Calculated properties

r²SCAN predicts that Mg$_2$CaK$_2$Te$_4$ (space group C2/m) has an average distance from the Mg site to its 4 nearest neighbors of 2.810 Å.
GGA-PBEsol gives chalcopyrite MgSiP$_2$ (space group I-42d) (uniaxial ε_[100] = +3%, ε$_⊥$ = 0) a computed bandgap energy of 1.16 eV. When unstrained MgSiP2 (chalcopyrite, I-42d) is measured, the band gap is 2.03 eV (298 K, pseudodirect, E perpendicular to c, photoconductivity).
B3LYP gives GeSiC$_2$ (space group R3m) (uniaxial ε_[0001] = +1%, ε$_⊥$ = 0) a computed E$_g$^dir of 3.599 eV.
HSE06 predicts that NbYO$_4$ (space group C2/m) has a computed bandgap energy of 4.88 eV. In the lab, NbYO4 (monoclinic fergusonite, C2/c) shows a band gap of 4.55 eV (powder, UV-vis diffuse reflectance).
PET-OMat-S (machine-learned potential) gives Pd2Cu3In3 (space group P-62m) (on the lattice of Pd2Au3In3) (remark: without LO-TO splitting) a highest optical phonon frequency at Γ of 146 cm-1.
HSE06 gives PtPdSi$_2$ (space group Pmn2$_1$) (fixed CoPtSi$_2$ cell) a density of electronic states g(E) within roughly 0.2 eV on either side of the Fermi level of 0.170 states/eV per atom.
r²SCAN gives Ga$_2$AlCo$_4$Ge (space group Pmmm) a cell volume per atom of 11.6 Å^3/atom.
PET-MAD-S 1.6 (machine-learned potential) gives CdScCsF$_6$ (space group P312) a formation enthalpy of -3.43 eV/atom.
GGA-PBEsol predicts that GaAlN2 (space group R3m) (+1% biaxial strain in the (0001) plane) has a computed bandgap energy of 2.59 eV.
DSH predicts that Hg$_3$PI$_3$ (space group Pm) has a computed bandgap energy of 1.93 eV.
PET-OMat-S (machine-learned potential) gives MgPd2In3 (space group P6/mmm) a formation enthalpy of -0.21 eV/atom.
GGA-PBEsol predicts that MnIn (space group P6/mmm) (+2% uniaxial strain along [11-20]) has a cell volume per atom of 19.0 Å^3/atom.
PET-MAD-S 1.6 (machine-learned potential) gives Zr6Ag3AlIn2 (space group Cmmm) a cell volume per atom of 20.3 Å^3/atom.
HSE06 predicts that Ti2PtPdGa2 (space group P-6m2) (at 4 GPa) has a density of electronic states g(E) within roughly 0.2 eV on either side of the Fermi level of 0.399 states/eV per atom.
AM05 predicts that half-Heusler IrTiSb (space group F-43m) has a bulk modulus B of 174 GPa.
GGA-PBEsol gives Na4Ag2BrCl5 (space group Cmmm) a bulk modulus B of 34 GPa.